First-principles data

orthorhombic In4 S1 Se2 Te1 (Fmm2, No. 42), (001) plane strained biaxially by -4.5%, remaining dimensions unchanged by DFT (LDA) -> strain energy per atom 34.17 meV/atom, average in-plane stress (σxx + σyy)/2 (tensile > 0) -5.252 GPa
β-GaAlO3 (C2/m), +2.4% biaxial strain in the (010) plane by HSE06@PBE -> calculated direct band gap 4.544 eV; vs expt.: GaAlO3 (alloy, R-3c): band gap 6.45 eV (film, XPS energy-loss onset)
orthorhombic Eu2 F6 Fe1 (Cmce, No. 64) by PBE+U -> formation energy per atom -3.6 eV atom⁻¹
trigonal C5 Si4 Ta1 (P3m1, No. 156) by DFT-PBEsol -> formation energy per atom -0.1 eV atom⁻¹
2H-silicon carbide, initialized in the wurtzite phase by DFT-PBEsol -> formation energy per atom -0.3 eV atom⁻¹; vs expt.: SiC (phase not stated): formation enthalpy -66.2 kJ/mol (298 K)
B1 titanium monocarbide, ε_biax = +1% in the (111) plane by DFT-PBEsol (remark: without LO-TO splitting) -> ω_max(Γ) 532 cm⁻¹
monoclinic C3 Li2 (C2/m, No. 12) by DFT-PBE -> density ρ 1.727 g/cm3, ⟨dNN⟩ 1.717 Å, length of lattice vector a 5.470 Å, lattice constant b 12.80 Å, lattice parameter c 3.428 Å, ∠(a, c) of the conventional cell 126.9 degrees
orthorhombic C1 N2 Nb1 Ti2 (Amm2, No. 38) by DFT (LDA) -> density of states within about 0.4 eV of the Fermi energy 0.382 states/eV per atom